Computed values

HSE06@PBE run on ZnSnO3 (space group C2/m), (100) surface, 12.6 Å film finished: theoretical energy band gap = 2.3 eV; vs measured: bulk ZnSnO3 (R-3): band gap 3.7 eV (powder, optical absorption)
PBE run on Al5P4As (space group R3m), (11-20) slab, 7.9 Å thick layer finished: theoretical energy band gap = 1.3 eV
PBE run on Ni2In-type MnNiGe, (11-20) slab, 8.2 Å thick layer finished: theoretical energy band gap = 0.0 eV
PBEsol run on tetragonal ZrO2, (100) slab, 3.6 Å thick layer finished: theoretical energy band gap = 3.5 eV; vs measured: bulk ZrO2 (tetragonal, P42/nmc): band gap 5.8 eV
PBE0@PBE run on CdZnAl3GaO8 (space group R3m) finished: theoretical energy band gap = 5.3 eV
HSE06@PBE run on In2SeS (space group Cm), 2D form, 2-layer slab finished: theoretical energy band gap = 1.9 eV
HSE06 run on Al5As2Sb3 (space group I-4m2), (100) slab, 4.2 Å thick layer finished: theoretical energy band gap = 2.0 eV
PBEsol run on VSe (vanadium selenide), (11-20)-cut slab, roughly 7 Å in thickness, outermost Se sites occupied by P finished: theoretical energy band gap = 0.0 eV